Computed values

| Compound | Symmetry | Case | Theory | Remark | Result | expt. |
|---|---|---|---|---|---|---|
| Sr2GeI6 | R-3m, No. 166 | - | optB88-vdW | - | hole conductivity effective mass (directional harmonic mean) 1.820 m_e; G_VRH 8.23 GPa; Young's modulus E in the Hill approximation 21.50 GPa; C11 31.60 GPa; C12 12.57 GPa | - |
| Ba2Ca2P2O | I4/mmm | - | SCAN | - | volume 26 Å^3/atom | - |
| Ta3NbN2 | P3m1, No. 156 | - | DFT (r2SCAN) | - | ρλ along the c-axis 8.032 10⁻¹⁶ Ω m² | - |
| MgTi2Ir3 | P4/mmm, No. 123 | - | HISS | - | average DOS within approximately ±0.2 eV of the Fermi level 0.320 states/eV per atom | - |
| HfAgInSn | Pmmm, No. 47 | - | hybrid DFT (HSE06) | - | calculated Eg 0.0 eV | - |
| SnO2 | Ama2, No. 40 | - | DFT (r2SCAN) | - | volume 23 Å^3/atom | SnO2 (P42/mnm): volume 11.92 Å³/atom (diffraction) |
| Sc2In2YN5 | R-3m | - | DFT (LDA) | - | volume 12 Å^3/atom | - |
| TiWSi2 | Pmn21, No. 31 | - | DFT (PBEsol) | without LO-TO splitting | ω_max(Γ) 428 cm^-1 | - |
| RbGeP | R3m | - | DFT (r2SCAN) | - | volume 27 Å^3/atom | - |
| InFeF6 | P-1, No. 2 | - | PBEsol0 | - | volume 14 Å^3/atom | - |
| HfTi2SiC4 | P3m1, No. 156 | - | BEEF-vdW | - | enthalpy of formation -0.2 eV per atom | - |
| Y3PS2 | P-3m1, No. 164 | - | DFT (LDA) | - | average DOS within approximately ±0.4 eV of the Fermi level 0.375 states/eV per atom | - |
| HfZrPtS6 | P3m1, No. 156 | (0001) in-plane biaxial strain of +1.5% | HSE06+D3(BJ) | - | lowest zone-centre optic mode frequency (negative when imaginary) 29.15 cm^-1 | - |
| Hf2WRu | P4/mmm, No. 123 | - | OFR2 | - | volume 17 Å^3/atom | - |
| Ti3Si | Pm-3n, No. 223 | - | DFT (r2SCAN) | - | average DOS within approximately ±0.2 eV of the Fermi level 1.407 states/eV per atom | - |
| TiAl3-type VPd3 | - | (001) in-plane biaxial strain of +2% | MEAM (force field) | - | strain energy per atom 4.491 meV/atom; mean biaxial stress (tension positive) 2.702 GPa | - |
| chalcopyrite BeGeN2 | - | (001) in-plane biaxial strain of +0.8% | hybrid DFT (HSE06) | - | calculated Eg 4.5 eV | unstrained BeGeN2 (Pmc21): band gap 4.9 eV (powder, diffuse reflectance) |
| Cs3TeO3F3 | R3, No. 146 | - | HSE06+BSE | - | EB of the lowest-lying direct exciton 2.596 eV; lowest dipole-allowed exciton energy 3.106 eV | - |
| Hg3Se2Te | Imm2, No. 44 | lattice fixed to that of Cd3Se2Te | DFT (r2SCAN) | - | avg. NN distance rNN 2.689 Å; mean bond length between the Hg site and its 4 nearest neighbours 2.718 Å | - |
| Ga3AlAs3N | Pmm2, No. 25 | lattice fixed to that of Ga3AlP3N | DFT (r2SCAN) | - | lowest zone-centre optic mode frequency (negative when imaginary) 64.60 cm^-1 | - |
| Ca2Ga2O5 | Fmmm | - | DFT (r2SCAN) | - | calculated Eg 3.1 eV | - |
| Sc3Al2AgSe8 | R3m, No. 160 | - | WC | - | calculated minimum vertical band gap 0.301 eV | - |
| AuPS2 | Cm, No. 8 | +2.4% uniaxial strain parallel to [001] | PBEsol+D3(BJ) | doubtful: the k-points may have missed a band edge, or a crossing of bands | calculated minimum vertical band gap 0.655 eV | - |
| CdB2PbO6 | R-3, No. 148 | (10-10) in-plane biaxial strain of -1.2% | M06-SX | - | calculated Eg 3.4 eV | - |
| KNbO3 | R-3, No. 148 | - | hybrid DFT (HSE06) | - | calculated Eg 5.5 eV | - |
| AuBr3 | P-1, No. 2 | under 4.5 GPa | r2SCAN+D3(BJ) | - | lowest zone-centre optic mode frequency (negative when imaginary) 47.42 cm^-1 | - |
| AlSiCN | P3m1, No. 156 | (11-20) in-plane biaxial strain of +1.5% | vdW-DF3-opt1 | - | calculated minimum vertical band gap 3.761 eV | - |
| Ba2Cu3 | R-3m, No. 166 | - | DFT (PBEsol) | doubtful | ρab (phonon-limited, 300 K) 32.26 μΩ cm | - |
| chalcopyrite ZnGeAs2 | I-42d | - | PET-OMAD-S+D3(BJ) (machine-learned potential) | - | volume 22 Å^3/atom | volume 22.40 Å³/atom (diffraction) |
| ZrRhSb | F-43m | on the lattice of NbRhSb | hybrid DFT (HSE06) | - | calculated minimum vertical band gap 2.770 eV | - |
| CaZrH6 | Fm-3m, No. 225 | - | DFT (PBEsol) | - | volume 18 Å^3/atom | - |
| ScAlWO6 | P-31c | - | DFT (PBEsol) | - | volume 10 Å^3/atom | - |